DFT results

| Compound | Space group | System | experiment | Method | Remark | Result |
|---|---|---|---|---|---|---|
| CuBiO2 | P3m1, trigonal | under an applied pressure of 4 GPa | - | MACE-MPA-0 (machine-learned potential) | doubtful | atomic volume 15.8 Å3/atom |
| 2H-tungsten diselenide | P63/mmc, hexagonal | - | volume = 20.15 Å³/atom (diffraction) | rVV10 | - | atomic volume 21.5 Å3/atom |
| WMn3Zn4 | P4/mmm, tetragonal | - | - | GGA-PBE | - | magnetic moment per atom 1.15 Bohr magnetons per atom |
| NaCu3O2 | R-3m | at 2.5 GPa | - | PBE+D3(BJ) | - | atomic volume 14.0 Å3/atom |
| Mo3Ni2Si10 | I4/mmm, tetragonal | - | - | PET-OMat-S (machine-learned potential) | without LO-TO splitting | ω_max(Γ) 401 cm^-1 |
| SnSi6C7 | R3m | - | - | GGA-PBE | - | cell length a 3.165 Å; c 54.62 Å; ρ 3.902 g/cm³; average nearest-neighbor distance ⟨d_NN⟩ 1.906 Å; shortest C–neighbor distance in the first coordination shell 1.849 Å; longest C bond length in the first coordination shell 2.057 Å |
| SnSi4C5 | R3m, rhombohedral | - | - | GGA-PBE | - | electron band mass 0.39 m_e |
| Fe7Pt | Cmmm, orthorhombic | - | - | SCAN | - | magnetic moment per atom 2.41 Bohr magnetons per atom |
| SnVS2Se2 | P-6m2, hexagonal | - | - | optB88-vdW | - | density of states within about 0.2 eV of the Fermi energy 0.593 states/eV per atom |
| Al3P2As | P3m1, trigonal | biaxial ε_∥ = -2.4%, (0001) plane | - | revPBE | - | computed E_g 1.12 eV |
| W2Mo2S3Se5 | P3m1 | +0.8% biaxial strain in the (0001) plane | - | HSE06@PBE | - | computed smallest direct gap 1.531 eV |
| BeCdZnS3 | P3m1, trigonal | - | - | DFT-LDA | - | electron band mass 0.18 m_e |
| Ti2Nb2CN3 | Pmmm, orthorhombic | +1% uniaxial strain parallel to [010] | - | optB88-vdW | - | density of states within about 0.2 eV of the Fermi energy 0.407 states/eV per atom |
| CaFCl | P4/nmm, tetragonal | +1.5% (001) biaxial strain, out-of-plane dimension fixed | - | PBEsol0 | - | computed smallest direct gap 7.870 eV |
| Sc3GaAl2N6 | Cm, monoclinic | with the lattice vectors of Sc3InAl2N6 | - | GGA-PBEsol | doubtful | m_h* (harmonic average over directions) 4.067 m_e |
| Hf3NbN4 | R-3m, rhombohedral | -3% (0001) biaxial strain, out-of-plane dimension fixed | - | GGA-PBE | - | mean in-plane stress (negative in compression) -21.79 GPa |